First-principles data

Within PBEsol, y-Y2Si2O7 is found to have an average volume per atom of 12.7 Å^3/atom. In the lab, it shows a volume of 12.79 Å³/atom (diffraction).
Within r2SCAN, CdB (space group R-3m, no. 166) is found to have an average volume per atom of 13.7 Å^3/atom.
Within r2SCAN, Pt8Ag (space group I4/mmm, no. 139) is found to have an average volume per atom of 15.4 Å^3/atom.
ordered CaHf0.5Zr0.5Sb1.5P0.5 (space group Pm, no. 6) was studied in rev-vdW-DF2, where its average volume per atom equals 26.2 Å^3/atom.
Na2SrSnCl6 (space group R3, no. 146) was studied in LDA, where its average volume per atom equals 26.1 Å^3/atom.
Within TPSS, Mg6GeO8 (space group Fm-3m, no. 225) (6 GPa) is found to have an average volume per atom of 9.7 Å^3/atom.
Within HSE06, GaSe (space group Pnnm, no. 58) is found to have an average volume per atom of 26.6 Å^3/atom. As measured, GaSe (P63/mmc) has a volume of 24.13 Å³/atom (diffraction).
Within r2SCAN, ScRhAu2 (space group P4/mmm) (-1.5% uniaxial strain along [110]) is found to have an average volume per atom of 16.5 Å^3/atom.
WSn2 (space group I4/mcm) was studied in LDA, where its average volume per atom equals 20.1 Å^3/atom.
ordered Mg0.5Cd0.25Zn0.25O (space group I-42m, no. 121) ((001) plane strained biaxially by +2.4%) was studied in PBEsol, where its average volume per atom equals 12.8 Å^3/atom.
ZrNbAl4 (space group F-43m, no. 216) was studied in HSE06, where its average volume per atom equals 16.6 Å^3/atom.
YAlGe (space group P-6m2, no. 187) was studied in LDA, where its average volume per atom equals 19.5 Å^3/atom. In experiments on YAlGe (Cmcm), the volume is 20.31 Å³/atom (diffraction).
Within PET-OMAD-S (machine-learned potential), Ge6SiC (space group P3m1, no. 156) ((0001) plane strained biaxially by -0.75%) is found to have an average volume per atom of 19.3 Å^3/atom.
HfZrSnS6 (space group Cm, no. 8) ((001) plane strained biaxially by -1%) was studied in vdW-DF3-opt1, where its average volume per atom equals 22.1 Å^3/atom.
ordered GaAs0.8Sb0.2 (space group Imm2, no. 44) was studied in GFN1-xTB (tight binding), where its average volume per atom equals 25.0 Å^3/atom.
Within r2SCAN, Ca2AgO6I (space group R3, no. 146) (+4.5% strain applied along the [1-100] axis) (remark: doubtful: this method may have relaxed the cell to another structure than the given one) is found to have an average volume per atom of 14.1 Å^3/atom.
ordered Sc0.25Ga0.25Al0.5N (space group Cmmm, no. 65) (+1.5% strain applied along the [100] axis) was studied in PBEsol, where its average volume per atom equals 9.4 Å^3/atom.
Mg2AgInTe4 (space group I-42m, no. 121) was studied in HSE06, where its average volume per atom equals 33.9 Å^3/atom.
Sr2InSi (space group C2, no. 5) was studied in SG4, where its average volume per atom equals 31.1 Å^3/atom.
Within SOGGA11, Ta3W2Cu (space group P4/mmm, no. 123) is found to have an average volume per atom of 16.9 Å^3/atom.
Within r2SCAN, YAlO3 (space group P2_1/m, no. 11) is found to have an average volume per atom of 13.4 Å^3/atom. Measurements on YAlO3 (P63/mmc) find a volume of 12.34 Å³/atom (diffraction).
Within SevenNet-l3i5 (machine-learned potential), CaPbCdO2Br2 (space group Cm, no. 8) is found to have an average volume per atom of 23.1 Å^3/atom.
ordered Hg0.8Zn0.2Se0.8Te0.2 (space group Imm2, no. 44) was studied in optPBE-vdW, where its average volume per atom equals 31.0 Å^3/atom.
LaTi2Zn (space group P4mm) was studied in AM05, where its average volume per atom equals 19.9 Å^3/atom.